First-principles data

(001) rutile-type ruthenium(IV) oxide surface, 4.7 Å film; PBE; mean distance to the nearest neighbour: 1.878 Å; distance between the film's outermost nuclei: 2.981 Å; shortest distance between two atoms: 1.855 Å
ordered Ta0.25Nb0.75Ru, (010) slab, about 12 Å thick (on the ordered crystal's own axes); rev-vdW-DF2; work function: 4.63 eV
(10-10) AuPd surface (space group R-3m, #166), 5.7 Å film; PBEsol; mean distance to the nearest neighbour: 2.725 Å; distance between the film's outermost nuclei: 4.850 Å; shortest distance between two atoms: 2.668 Å
Pb2MoWO8 (space group I-4); LDA; volume: 14.3 Å³ per atom
Cd3ZnSe3Te (space group P3m1), Sb substituting for Te, 1 in 4; revPBE (remark: doubtful: the moment doesn't fit the electron count, so bands are partly filled on this k-mesh); net spin moment of the cell: 0.556 μB; largest spin moment on one atom: 0.227 μB
MgHgZn2S4 (space group P3m1), N substituting for S (next to 1 Hg and 3 Zn), 25% N; PBEsol; lattice constant a: 3.667 Å; lattice constant c: 13.03 Å; mean distance from the doped site to its 4 nearest neighbours: 2.142 Å; change in volume per atom: -11.87 %
(010) Mn2WB4 surface (space group Immm, #71), 4.6 Å film; PBE; work function: 5.03 eV
ReBaO3 (space group P63/mmc, #194); PBE (remark: doubtful: it includes the strain energy of another functional's geometry); formation energy: -1.87 eV per atom
α-silicon nitride, neutral N vacancy (site 4 of 4), 28-atom cell; PBE0; calculated widest gap near the Fermi level: 3.464 eV; calculated gap between filled and empty levels: 0.000 eV; net spin moment of the cell: 1 μB; largest spin moment on one atom: 0.116 μB; vs experiment: undoped Si3N4 (P31c): optical gap = 5.6 eV (powder, diffuse reflectance edge)
SnHfO4 (space group C2/m, #12); MACE-MPA-0 (machine-learned potential); formation energy: -2.71 eV per atom
ordered Na0.5Li0.5TaO3 (space group R3, #146); SCAN; hole mass (harmonic mean over directions): 2.353 m_e
HT-LCO; revPBE; volume: 8.5 Å³ per atom; vs experiment: volume = 8.06 Å³/atom (diffraction)
TiSiO4 (titanium orthosilicate) (space group I-4m2, #119); PBEsol; volume: 10.1 Å³ per atom
GeTe (germanium monotelluride), (11-20) slab, about 13 Å thick, with Pb for the outermost Ge; PBE0@PBE; ionization energy: 4.75 eV
Cu3Ni2 (space group R-3m, #166); LDA; density of states within about 0.4 eV of the Fermi level: 0.855 states/eV per atom
Ti3HfCN3 (space group R3m); PET-OMat-S (machine-learned potential); bulk modulus: 255 GPa